DFT results

WMoRuRh (P4mm), 1 + 1 superlattice | PBEsol | cell volume per atom 14.4 Å³/atom
MnNi5 (Amm2) | MACE-MPA-0 (machine-learned potential) | cell volume per atom 11.2 Å³/atom
HgCdSTe (R3m) | r²SCAN | cell volume per atom 30.5 Å³/atom
Zr2WSiGe (Pmc2_1), 2 + 2 superlattice | PET-MAD-S 1.6 (machine-learned potential) | cell volume per atom 17.3 Å³/atom
NbRu2Zn (P4/mmm) | PET-MAD-S 1.6 (machine-learned potential) | cell volume per atom 14.6 Å³/atom
TiNbIr2SiGe (P-6m2), 2 + 2 superlattice | PET-OMat-S (machine-learned potential) | cell volume per atom 15.2 Å³/atom
CsRbH2Te2 (P21/m), 2 + 2 superlattice | TM | cell volume per atom 34.9 Å³/atom
MnFe2Ge (P4/mmm) | PBEsol | cell volume per atom 11.6 Å³/atom
SrZnPF (P4/nmm) | PBEsol | cell volume per atom 17.7 Å³/atom; vs measured: volume = 18.31 Å³/atom (diffraction)
HfVRuNi (P4mm) | r²SCAN | cell volume per atom 14.5 Å³/atom
NaLiB2C2 (P-6m2), 2 + 2 superlattice | r²SCAN | cell volume per atom 8.5 Å³/atom
Cu3Ni3C2 (R-3), 2 + 2 superlattice | PET-OMat-S (machine-learned potential) | cell volume per atom 10.4 Å³/atom